Calculated properties

- Ca2BeF6 (calcium beryllium fluoride) in C2/c: PBEsol ΔSCF, scaled to measurement Ce³⁺ 4f→5d_1 excitation energy 4.37 eV, 5d-to-4f radiative transition energy of trivalent cerium 3.92 eV
- Ca2(PF6)2ClF in P-1: PBEsol ΔSCF, scaled to measurement Ce³⁺ 4f→5d_1 excitation energy 4.36 eV, 5d-to-4f radiative transition energy of trivalent cerium 4.22 eV
- Ca(PF6)F in P-1: PBEsol ΔSCF, scaled to measurement Ce³⁺ 4f→5d_1 excitation energy 4.61 eV, 5d-to-4f radiative transition energy of trivalent cerium 4.37 eV
- Sr(H2PO2)2 in C2/c: PBEsol ΔSCF, scaled to measurement Ce³⁺ 4f→5d_1 excitation energy 3.76 eV, 5d-to-4f radiative transition energy of trivalent cerium 3.48 eV
- Ca(PF6)2 in R-3: PBEsol ΔSCF, scaled to measurement Ce³⁺ 4f→5d_1 excitation energy 5.18 eV